{"formula": "W2MoSi6", "sg": "I4/mmm", "xc": "PBEsol", "elastic stiffness coefficient c33 [GPa]": 549.5, "elastic stiffness coefficient c44 [GPa]": 209.5, "Poisson's ratio νH in the Hill approximation": 0.165, "longitudinal sound velocity vl (polycrystalline) [km s⁻¹]": 7.497, "S-wave velocity of the polycrystalline material [km s⁻¹]": 4.747, "Debye temperature ΘD from the average sound velocity [K]": 655.4}
{"formula": "PdNiGe2", "sg": "Pmc2_1, No. 26", "case": "(010) surface plane, 12.0 Å slab", "xc": "optB88-vdW", "computed bandgap energy [eV]": 0.00}
{"formula": "M-YTaO4", "case": "calcium at the yttrium position, 1/4 substitution", "xc": "PBEsol", "remark": "doubtful", "total spin moment ms of the cell [μ_B]": 0.336, "max. atomic spin moment ms [μ_B]": 0.038}
{"formula": "ZrVAl6", "sg": "P4/mmm, No. 123", "case": "neutral vacancy on the zirconium sublattice, 32 atoms per supercell", "xc": "PBEsol", "average DOS within approximately ±0.4 eV of the Fermi level [states/eV per atom]": 0.564, "spin polarisation of the electronic states near the Fermi level [%]": 28.09, "total spin moment ms of the cell [μ_B]": 5.282, "max. atomic spin moment ms [μ_B]": 1.270}
{"formula": "LaPd2Ge2", "sg": "I4/mmm, No. 139", "case": "barium at the lanthanum position, 1/5 substitution", "xc": "r2SCAN", "average DOS within approximately ±0.4 eV of the Fermi level [states/eV per atom]": 0.562}
{"formula": "Sr2CuO3", "sg": "Immm, No. 71", "case": "(001) surface plane, 12.7 Å slab", "xc": "r2SCAN", "remark": "doubtful", "average DOS within approximately ±0.2 eV of the Fermi level [states/eV per atom]": 0.118}
{"formula": "TaMoCN", "sg": "P-6m2, No. 187", "case": "(11-20) surface plane, 10.8 Å slab", "xc": "LDA", "remark": "doubtful: it includes the strain energy of another functional's geometry", "surface formation energy [J/m²]": 1.67}
{"formula": "Ta2Si", "case": "slab model of the (101) surface, ca. 10 Å thick, outermost silicon exchanged for lead", "xc": "PBEsol", "WF [eV]": 4.07}
{"formula": "HfSSe", "sg": "P3m1, No. 156", "case": "neutral hydrogen interstitial, 27 atoms per supercell", "xc": "PBE+D3(BJ)", "computed largest energy gap near the Fermi level [eV]": 0.531, "computed ε(lowest unoccupied) − ε(highest occupied) [eV]": 0.000}
{"formula": "Ga3PAsSb", "sg": "P3m1, No. 156", "case": "neutral vacancy on the arsenic sublattice, 24 atoms per supercell, pure elements as reference", "xc": "PET-OMat-S (machine-learned potential)", "formation energy [eV]": 2.74}
{"formula": "Mg2TiSiO6", "sg": "R3", "xc": "MACE-MPA-0 (machine-learned potential)", "G_Hill [GPa]": 101.9, "Young's modulus (Voigt–Reuss–Hill average) [GPa]": 258.0, "highest Gamma-point phonon wavenumber of the calculated cell [cm^-1]": 794.5, "mixing enthalpy with respect to R3c MgSiO3 and R3c MgTiO3 [meV atom⁻¹]": 2.433, "Poisson's ratio νH in the Hill approximation": 0.266, "longitudinal sound velocity vl (polycrystalline) [km s⁻¹]": 9.148}
{"formula": "InB5Al2N8", "sg": "I-4m2, No. 119", "xc": "r2SCAN", "computed largest energy gap near the Fermi level [eV]": 3.675, "computed ε(lowest unoccupied) − ε(highest occupied) [eV]": 3.675}
{"formula": "1T-PtTe2", "case": "(10-10) surface plane, 10.5 Å slab", "xc": "PBEsol", "surface formation energy [J/m²]": 0.67}
{"formula": "Nb2STe2Se", "case": "two-dimensional structure", "xc": "WC", "WF [eV]": 5.10}
{"formula": "MgZnAl4O8", "sg": "F-43m, No. 216", "xc": "revPBE+D3", "remark": "doubtful: it includes the strain energy of another functional's geometry", "formation energy per atom [eV/atom]": -2.86}
{"formula": "tetragonal perovskite NaTaO3", "xc": "MACE-MPA-0+D3(BJ) (machine-learned potential)", "elastic stiffness coefficient c44 [GPa]": 84.13}
{"formula": "ScIr3", "case": "slab model of the (111) surface, ca. 9 Å thick, outermost scandium exchanged for titanium", "xc": "PBEsol", "mean NN distance [angstrom]": 2.640, "thickness between the outermost atoms [angstrom]": 6.586, "dNN between a substituted site and the rest of the film [angstrom]": 2.591}
{"formula": "PdNiGeSi", "sg": "Pmn2_1, No. 31", "case": "(100) surface plane, 8.4 Å slab", "xc": "PBE", "WF [eV]": 4.59}
{"formula": "Mn2Sb", "sg": "P4/nmm, No. 129", "xc": "PBE", "remark": "not the ground state", "magnetic moment [Bohr magnetons per atom]": 1.63, "experiment": "net moment = 0.58 μB/atom (roughly, on a bulk sample)"}
{"formula": "Ba2WTeO8", "sg": "I-4, No. 82", "xc": "PBEsol", "direction-averaged optical dielectric constant": 3.602, "static refractive index n(0) averaged over directions": 1.898, "birefringence n∥ − n⊥ relative to the optic axis": 0.008}
{"formula": "GeSe2", "case": "aluminum at the germanium position in a sheet, dopant: Al, 25%", "xc": "PBE", "WF [eV]": 5.22}
{"formula": "TaP", "sg": "I4_1md, No. 109", "case": "(110) surface plane, 5.9 Å slab", "xc": "WC", "computed bandgap energy [eV]": 0.00, "experiment": "bulk TaP (I41md): band gap = 0 eV (metallic, no gap)"}
{"formula": "As2Se3", "case": "neutral vacancy on the selenium sublattice (site 2 of 3) in a sheet, arsenic-rich, 30 atoms/cell", "xc": "PET-OMat-S (machine-learned potential)", "formation energy [eV]": 1.24}
{"formula": "MoWFe2Ga4Ge4", "sg": "I-42m", "xc": "AM05", "remark": "doubtful: it includes the strain energy of another functional's geometry", "formation energy per atom [eV/atom]": -0.02}